DFT results

Compound, Symmetry, Case, Functional, Volume [Å³/atom], lab value
Co2ZnO3, #12, no spin, vdW-DF-cx, 8.8, -
NaBa2Ni3O6, #69, -, PBE+U, 14.3, volume = 13.98 Å³/atom (diffraction)
CaZn2P2, #164, -, DFT (PBEsol), 18.6, volume = 19.31 Å³/atom (diffraction)
Ti3CN2, #71, -2.4% biaxial strain in the (010) plane, r2SCAN meta-GGA, 9.4, -
ω-Nb, #191, -, EAM (force field), 18.5, Nb (Im-3m): volume = 18.56 Å³/atom (diffraction)
Li4Na2HgPb, P4/mmm, +0.8% biaxial strain in the (001) plane, DFT (PBEsol), 20.9, -
MgAu2, #227, -, DFT (PBEsol), 18.8, -
zircon-type LaPO4, -, -, MACE-MPA-0+D3(BJ) (machine-learned potential), 13.7, LaPO4 (P21/c): volume = 12.74 Å³/atom (diffraction)